DFT results

Ba2CN2O [R-3m]
functional: MACE-MPA-0 (machine-learned potential)
G_VRH: 8.09 GPa
modulus of elasticity (Hill average): 23.24 GPa
elastic tensor component C11: 77.63 GPa
elastic tensor component C12: 54.16 GPa
elastic tensor component C13: 44.95 GPa
elastic tensor component C33: 103.6 GPa

CsKAuP [P21/m]
functional: DFT (r2SCAN)
softest optical mode frequency at q = 0 (negative if unstable): 32.59 cm-1

HfTe2 [P63mc]
functional: optB88-vdW
DOS within ~0.2 eV of E_F: 0.232 states/eV per atom

CaIrMnSi2 [I-4m2]
functional: hybrid DFT (HSE06)
remark: without LO-TO splitting
highest-frequency Γ mode without LO–TO splitting: 386 cm-1

Hg2Zn4S5Se [R3m], -1% equibiaxial strain in (0001)
functional: DFT-LDA
theoretical bandgap: 0.41 eV

W2Mo2GeSi7 [P4mm]
functional: SOGGA11
DOS within ~0.4 eV of E_F: 0.128 states/eV per atom

MgAg2SnS4 [P-42m]
functional: PET-OMAD-S (machine-learned potential)
softest optical mode frequency at q = 0 (negative if unstable): 34.63 cm-1

Mg2CdZnSe4 [Cm]
functional: EV93
average high-frequency dielectric constant: 5.127
long-wavelength refractive index n_∞ averaged over polarisation directions: 2.264

YNbSe4 [C2/c], +1% equibiaxial strain in (010)
functional: hybrid DFT (HSE06)
cell volume per atom: 25.0 Å³/atom

AlBr2I [P-1], at 6 GPa
functional: r²SCAN+D3(BJ)
softest optical mode frequency at q = 0 (negative if unstable): 63.80 cm-1

Hg3SSeTe [P3m1]
functional: Stillinger-Weber (force field)
G_VRH: 16.79 GPa
modulus of elasticity (Hill average): 45.37 GPa
elastic tensor component C11: 72.13 GPa
elastic tensor component C12: 39.03 GPa
elastic tensor component C13: 38.14 GPa
elastic tensor component C33: 82.47 GPa

RhAl [P2/m]
functional: DFT (r2SCAN)
average Rh-site bond length (12 nearest neighbors): 2.714 Å

Sc3NiCu2 [P4/mmm]
functional: SCAN
remark: doubtful: it includes the strain energy of another functional's geometry
ΔH_f: -0.43 eV/atom

LaCu2InO4 [P-3m1]
functional: B3PW91
theoretical bandgap: 1.97 eV

ScGaN2 [Pmc21], on the lattice of ScAlN2
functional: rev-vdW-DF2
remark: doubtful: it relaxed to a cell whose proportions differ from the given one's by over 8%
theoretical bandgap: 2.41 eV

CaPtAl2 [R3m]
functional: DFT (PBEsol)
ΔH_f: -0.76 eV/atom

HfV3C4 [Pm-3m]
functional: hybrid DFT (HSE06)
v_L (polycrystal): 8.561 km s⁻¹
speed of sound (shear waves, polycrystal): 5.200 km s⁻¹
θ_D from elastic constants: 802.9 K

YAl3O6 [R3], [0001] axis strained uniaxially by +0.75%
functional: HISS
cell volume per atom: 9.5 Å³/atom

CdSn4S5 [I4]
functional: DFT (r2SCAN)
remark: doubtful: this method may have relaxed the cell to another structure than the given one
softest optical mode frequency at q = 0 (negative if unstable): 34.24 cm-1

anatase (TiO2), under +1.5% shear between [001] and [100]
functional: DFT (PBEsol)
average high-frequency dielectric constant: 6.662
long-wavelength refractive index n_∞ averaged over polarisation directions: 2.581
observed: unstrained TiO2 (anatase, I41/amd): electronic permittivity = 6.25 (at 600 nm), refractive index = 2.6 (at 589 nm, natural mineral)

Fr4BiAsP4 [Fmm2]
functional: PET-MAD-S 1.6 (machine-learned potential)
cell volume per atom: 41.0 Å³/atom

SrTe [P63/mmc], at 4.5 GPa
functional: optB88-vdW
theoretical minimum vertical band gap: 1.919 eV
observed: SrTe (Fm-3m) at ambient pressure: smallest direct gap = 3.6 eV (optical spectroscopy)

BeCu2SnSeS3 [P1]
functional: hybrid DFT (HSE06)
theoretical minimum vertical band gap: 1.681 eV

Y6MoO12 [R-3], under +3% shear between [11-20] and [1-100]
functional: DFT (r2SCAN)
softest optical mode frequency at q = 0 (negative if unstable): 107.8 cm-1
average high-frequency dielectric constant: 4.458
long-wavelength refractive index n_∞ averaged over polarisation directions: 2.111